First-principles data

KSO2Br [Pmmn, no. 59], Mn_{S} by the study of a defect (r2SCAN+rVV10, against HSE06's band edges) => mid-gap defect formation energy in the most favourable chemical-potential limit 3.66 eV
Ca4Ti3O10 [Pbca] by r2SCAN+rVV10 => density 3.91 g cm⁻³, formation energy ΔE_cp relative to the most competing phases 8 meV per atom, E_coh per atom 6.54 eV atom⁻¹
Fe2P2O7 [P2_1/c, no. 14] by r2SCAN+U => volume 11.1 A^3/atom [experiment: volume 10.37 Å³/atom (296 K, diffraction)]
InLa2Si2 [Pbam, no. 55] by DFT (r2SCAN) => density 5.81 g cm⁻³, formation energy ΔE_cp relative to the most competing phases -20 meV per atom, E_coh per atom 4.69 eV atom⁻¹, total density of states (TDOS) at E_F 0.36 per eV per atom
Rh5Ru [Cmmm, no. 65] by DFT (r2SCAN) => volume 13.7 A^3/atom
In3AgAs2Se2 [P-4m2, no. 115] by r2SCAN+rVV10 => magnetic moment per atom 0.00 μB/atom
BeTl2SiTe4 [I-42m, no. 121] by DFT (r2SCAN) => formation energy from the elements -0.31 eV atom⁻¹
Ba4OF6 [P4_2/nmc, no. 137] by r2SCAN+rVV10 => K_0 59 GPa
OsTi7Al16O40 [Fmm2, no. 42] by DFT (r2SCAN) => shear elastic modulus 100 GPa, modulus of elasticity in tension 258 GPa
ZnAg2GeTe4 [I-4, no. 82] by the study of doping limits (r2SCAN+rVV10, against HSE06's band edges) => CBM energy minus n-type Fermi-level pinning energy 0.44 eV, p-type doping limit above the VBM -0.07 eV, doping limit (lesser of n-type and p-type) -0.07 eV
Cu3Pt4Si(114) [I4/mmm, no. 139] by DFT (r2SCAN) => surface formation energy 1.54 J/m²
Al4InSb5 [Imm2, no. 44] by an optimally tuned hybrid (PBE-based) => tuned SR EXX fraction 27.7 %, quadratic spread of the Wannier function used to tune the functional 4.29 Å²